Simulation summary

We ran DFT-PBEsol on chalcopyrite CdSnAs$_2$ and found that its V/N is 28.0 Å^3/atom.
When trigonal Ga$_5$Al$_3$N$_3$Sb$_4$As (P3m1) is calculated with DFT (LDA), the V/N is 20.1 Å^3/atom.
Measurements on CaZn2As2 (P-3m1) find a volume of 21.03 Å³/atom (diffraction). When CaZn2As2 (P-3m1) is calculated with DFT-PBE, the V/N is 21.4 Å^3/atom.
We ran AM05 on monoclinic In$_2$Hf$_2$O$_7$ (C2/m) and found that its V/N is 15.2 Å^3/atom.
When rhombohedral ordered In$_{0.8}$Ga$_{0.2}$P$_{0.6}$Sb$_{0.4}$ (R3m) is calculated with PET-MAD-S 1.6 (machine-learned potential), the V/N is 28.1 Å^3/atom.
Experiment gives LiZnP (F-43m) a volume of 16.08 Å³/atom (diffraction). We ran DFT (LDA) on cubic LiZnP (F$\bar{4}$3m) and found that its V/N is 14.7 Å^3/atom.
We ran DFT-PBE on tetragonal Hf$_4$Ni$_4$AlSn (P4/m) and found that its V/N is 16.5 Å^3/atom.
When tetragonal AlVO$_4$ (I$\bar{4}$m2) is calculated with DFT-PBE, the V/N is 10.4 Å^3/atom.
Experimentally, Fe (Im-3m) has a volume of 11.78 Å³/atom (298 K, diffraction). We ran EAM (force field) on epsilon-Fe and found that its V/N is 11.7 Å^3/atom.
When orthorhombic CuSn$_4$ (Ccce) is calculated with DFT (r2SCAN), the V/N is 24.0 Å^3/atom.
When InAlP2 (Cm) is calculated with DFT-PBEsol, the V/N is 22.8 Å^3/atom.
We ran DFT-PBEsol on rock-salt CaSe (Fm-3m) and found that its V/N is 25.2 Å^3/atom.
When Mg2ZnO3 (P21/m) is calculated with vdW-DF, the V/N is 10.2 Å^3/atom.
When rhombohedral ZnHfO$_3$ (R3c) is calculated with DFT-PBE, the V/N is 11.8 Å^3/atom.
We ran rSCAN on half-Heusler TaFeSb and found that its V/N is 17.2 Å^3/atom.
When tetragonal ordered Hf$_2$Al$_{0.5}$Ga$_{0.5}$ (I422) is calculated with SevenNet-l3i5 (machine-learned potential), the V/N is 20.0 Å^3/atom.